## triclinic Mg2Zn3CdS2Se4 in #1
PET-OMat-S (machine-learned potential) results
lowest Γ-point phonon frequency excluding acoustic modes (imaginary reported as negative): 51.34 cm⁻¹

## rhombohedral Ga7N5As2 in #160
DFT-HSE06 results
enthalpy of formation: -0.27 eV atom⁻¹

## RbLi2Bi in Fm-3m
DFT-HSE06 results
enthalpy of formation: -0.43 eV atom⁻¹

## tetragonal Ru2Ni2GeSi in #99, in the Pt2Ni2GeSi lattice
rev-vdW-DF2 results
magnetic moment per atom: 0.27 Bohr magnetons per atom

## TlGaCl3F3 in P1
DFT-r2SCAN results
remark: doubtful
harmonic average of the effective mass of holes over crystal directions: 1.867 m0

## cubic NbRuFe4 in #216
DFT-r2SCAN results
remark: without LO-TO splitting
highest phonon wavenumber at q = 0 (without LO–TO splitting): 436 cm⁻¹

## trigonal InSiTe3 in #162
r²SCAN+D3(BJ) results
volume per atom: 31.3 Å³ per atom

## EuLaPt2Zn2 in P-3m1
DFT-PBEsol results
volume per atom: 21.1 Å³ per atom

## rhombohedral SrFeF6 in #148
DFT-r2SCAN results
remark: doubtful: two programs disagree under PBEsol
density of electronic states g(E) within roughly 0.2 eV on either side of the Fermi level: 0.653 states/eV per atom
spin polarisation of the electronic states near the Fermi level: 100 %
max. atomic spin moment ms: 3.391 μB

## Ba2AuP in Fm-3m, -0.75% biaxial strain in the (111) plane
HISS+SOC results
calculated energy gap: 1.05 eV

## tetragonal Li2SrSiO4 in #121
DFT-r2SCAN results
volume per atom: 11.1 Å³ per atom

## Zr3CoNi2Zn3 in P-62m
DFT-r2SCAN results
volumetric mass density: 7.740 g/cm3
average nearest-neighbor distance: 2.566 Å
unit-cell parameter a: 6.866 Å
lattice parameter c: 3.396 Å
average distance from the Zn site to its 12 nearest neighbors: 2.821 Å

## α-FeF3
DFT-r2SCAN results
remark: not the ground state
magnetic moment per atom: 1.25 Bohr magnetons per atom

## rhombohedral CsKS in #166
mBEEF results
electron band mass: 0.40 m0

## tetragonal Mg3BN3 in #123
DFT (LDA) results
volume per atom: 10.3 Å³ per atom
observed: Mg3BN3 (P63/mmc): volume 12.46 Å³/atom (diffraction)

## cubic Ba2CdSbO6 in #225
SevenNet-0 (machine-learned potential) results
remark: without LO-TO splitting
highest phonon wavenumber at q = 0 (without LO–TO splitting): 620 cm⁻¹

## monoclinic LaBrClI in #6
DFT-PBEsol results
volume per atom: 30.7 Å³ per atom

## trigonal CoNiCuAl3 in #156, (11-20)-plane biaxial strain: -0.8%
DFT-r2SCAN results
density of electronic states g(E) within roughly 0.2 eV on either side of the Fermi level: 0.394 states/eV per atom
intraband plasma frequency ωp (isotropic average): 4.989 eV
⟨ρλ⟩ (orientational average): 12.05 10⁻¹⁶ Ω m²
strain energy per atom: 1.703 meV per atom
direction-averaged in-plane stress σip (positive for tension): -2.890 GPa

## tetragonal ZrRh2Li in #123
TM results
volume per atom: 14.8 Å³ per atom

## NbMo2Rh in Ama2
DFT-PBEsol results
θD^el: 416.7 K

## rhombohedral CsTaO3 in #148
DFT-HSE06 results
calculated Eg^dir: 5.710 eV

## orthorhombic HfZrO4 in #65
DFT (LDA) results
volume per atom: 12.3 Å³ per atom

## rhombohedral Sn3TeSe5 in #146
DFT (LDA) results
enthalpy of formation: -0.27 eV atom⁻¹

## tetragonal Au2ZnSiTe4 in #82
DFT-r2SCAN results
remark: without LO-TO splitting
highest phonon wavenumber at q = 0 (without LO–TO splitting): 325 cm⁻¹